## CoMo2Ru3 (space group P-6m2)
SevenNet-0 (machine-learned potential) results
volume: 14.2 Å³/atom

## Ir4Pt6Ni2CuAu3 (space group P1), pressure: 6 GPa
PBEsol results
density of states within about 0.4 eV of the Fermi level: 1.145 states/eV per atom

## Cr3NbTi2N6 (space group P3m1)
LDA results
remark: doubtful: it includes the strain energy of another functional's geometry
energy of formation: -1.29 eV/atom

## Y2NiZn (space group P2_1/m), +0.8% uniaxial deformation along [001]
MACE-MPA-0 (machine-learned potential) results
volume: 21.8 Å³/atom

## CHP5O3 (space group Cc)
HSE06+D3 results
mean distance from the P site to its first shell of neighbours: 1.922 Å

## IrRhSn4 (space group P4/mmm)
HSE06 results
density of states within about 0.2 eV of the Fermi level: 0.286 states/eV per atom

## BaSiTe3 (space group C2/m)
HSE06 results
computed smallest direct gap: 1.683 eV
hole mass (harmonic mean over directions): 0.476 m_e

## Mn2FeIr2CoGa2 (space group P-4m2)
MACE-MPA-0 (machine-learned potential) results
lowest optical phonon at the zone centre (negative if imaginary): 68.68 cm⁻¹

## Zr2CoNiBi2 (space group P-4m2)
WC results
density of states within about 0.2 eV of the Fermi level: 0.486 states/eV per atom

## orthorhombic CrB, +1.5% [001]/[010] shear strain
HSE06 results
density of states within about 0.2 eV of the Fermi level: 0.414 states/eV per atom
mean Fermi velocity: 4.900 10⁵ m/s
energy relative to the unstrained cell: 1.351 meV/atom
shear stress: 3.645 GPa

## CuMnO2 (space group P-1), +2% biaxial strain in the (001) plane, other dimensions held
LDA results
largest spin moment on one atom: 3.809 μB
lab value: unstrained CuMnO2 (triclinic, magnetically ordered, P-1): ordered moment 3.05 μB (powder, for Mn, earlier neutron diffraction)

## 3C-Ag, -1.5% (110) biaxial strain
r2SCAN results
density: 10.52 g/cm³
mean distance to the nearest neighbour: 2.859 Å
shortest distance from Ag to its first shell of neighbours: 2.859 Å
longest distance from Ag to its first shell of neighbours: 2.947 Å
strain normal to the (110) plane: 1.535 %
lab value: unstrained Ag (cubic close-packed, Fm-3m): density 10.5 g/cm³

## MnFe2Al3 (space group Cmmm), pressure: 4 GPa
WC results
net moment: 0.51 μB/atom

## NiAgCu6 (space group Pmm2), +2% biaxial strain in the (010) plane, other dimensions held
HSE06 results
computed band gap: 0.00 eV

## TiSHCl (space group R3m)
r²SCAN+D3(BJ) results
hole mass (harmonic mean over directions): 1.091 m_e

## Ta2VS2Se4 (space group P3m1)
r2SCAN results
net moment: 0.29 μB/atom

## PdO2F (space group C222_1), lattice fixed to that of NiO2F
SCAN+rVV10 results
density of states within about 0.2 eV of the Fermi level: 0.370 states/eV per atom

## Mg2Zr2Mn (space group I4/mmm), uniaxial [110] strain of -3%, laterally clamped
r2SCAN results
density of states within about 0.2 eV of the Fermi level: 0.667 states/eV per atom

## AgAlS2 (space group R3m)
r2SCAN results
median energy of the optical transitions: 6.344 eV

## Pt2FeNi (space group Imm2)
PBEsol results
density: 15.86 g/cm³
mean distance to the nearest neighbour: 2.471 Å
lattice constant a: 2.758 Å
lattice constant b: 4.349 Å
lattice constant c: 8.809 Å
mean distance from the Ni site to its 2 nearest neighbours: 2.357 Å
lab value: Pt2FeNi (ferronickelplatinum, P4/mmm): density 15.39 g/cm³ (calculated from X-ray cell)

## Ga (space group R-3m), -1.5% (0001) biaxial strain
PET-MAD-S 1.6 (machine-learned potential) results
volume: 20.9 Å³/atom
lab value: unstrained Ga (Cmcm): volume 18.63 Å³/atom (220 K, diffraction)

## Ta6FeSb2 (space group P-62m)
PBEsol results
density of states within about 0.2 eV of the Fermi level: 0.599 states/eV per atom
shear modulus (Hill average): 72.99 GPa
Young's modulus (Hill average): 194.9 GPa
elastic constant C11: 307.7 GPa
elastic constant C12: 164.7 GPa
elastic constant C13: 142.3 GPa

## V6NO (space group R-3)
PBEsol results
remark: doubtful: the cell is unstable against strain in DFT
elastic constant C11: 251.9 GPa
elastic constant C12: 268.1 GPa
elastic constant C13: 166.2 GPa
elastic constant C33: 386.2 GPa
elastic constant C44: -30.87 GPa

## La2PdCuGe2 (space group P-6m2)
PET-OMat-S (machine-learned potential) results
remark: without LO-TO splitting
top optical phonon: 211 cm-1